Computed values

crystal & space group & case & expt. & functional & remark & result \\
\hline
orthorhombic CoVO4 & Cmmm & - & - & MACE-MPA-0 (machine-learned potential) & - & average volume per atom 10.3 Å^3/atom \\
rhombohedral Bi2Te2Se & R-3m & -2% (0001) biaxial strain & unstrained Bi2Te2Se (R-3m): a = 4.284, c = 29.669 Å (X-ray diffraction); unstrained Bi2Te2Se (kawazulite, R-3m): density 7.5 g/cm³ & PBE+D3(BJ) & - & a-axis lattice constant 4.212 Å; c-axis length 30.40 Å; density 8.022 g cm⁻³; mean nearest-neighbour (NN) spacing 3.042 Å; distance from tellurium to the closest atom in its first coordination shell 3.035 Å; maximum distance from Te to its first-shell neighbors 3.035 Å \\
trigonal Re4S5Se3 & P3m1 & - & - & DFT-PBE & - & DOS near EF (about ±0.4 eV) 0.749 states/eV per atom \\
trigonal Zn3S2Se & P3m1 & +4.5% (0001) biaxial strain, out-of-plane dimension fixed & - & DFT-PBE & - & hole effective mass (harmonic mean over directions) 0.360 m0; strain energy per atom 37.08 meV per atom; mean in-plane stress σ∥ (positive = tensile) 5.655 GPa \\
monoclinic MgAl3B8 & C2/m & - & - & PET-OMat-S (machine-learned potential) & - & ΔEf -0.07 eV atom⁻¹ \\
tetragonal WPt3 & I4/mmm & -1.5% (001) biaxial strain & - & DFT-PBE & - & a-axis lattice constant 3.860 Å; c-axis length 8.220 Å; density 20.85 g cm⁻³; mean nearest-neighbour (NN) spacing 2.730 Å; distance from tungsten to the closest atom in its first coordination shell 2.730 Å; maximum distance from W to its first-shell neighbors 2.819 Å \\
orthorhombic Zn4SSe3 & Pmm2 & under 6 GPa pressure & - & DFT (LDA) & doubtful: the average over energy may be far from the value at the Fermi level itself, and can even change the other way & DOS near EF (about ±0.2 eV) 0.232 states/eV per atom \\
Mo5Co3Pt2 & P4/mmm & - & - & rev-vdW-DF2 & - & DOS near EF (about ±0.2 eV) 0.699 states/eV per atom \\